Task: estimate the DFT-PBE result for R8 Si (R-3).
Answer: volume 18.2 Å³/atom
Measurements on Si (Fd-3m) find a volume of 20.02 Å³/atom (298 K, diffraction).

Q: What does GW (G₀W₀@PBE) give for Li2Se (Fm-3m) (at 4 GPa)?
A: The calculated smallest direct gap is 5.543 eV.

Q: What does rev-vdW-DF2 give for MoHfCN (#156)?
A: The density of states within about 0.2 eV of the Fermi level is 0.826 states/eV per atom and the mean Fermi velocity is 2.792 10⁵ m/s.

Task: estimate the B3LYP result for SnCdS₂ (#187).
Answer: calculated band gap 1.39 eV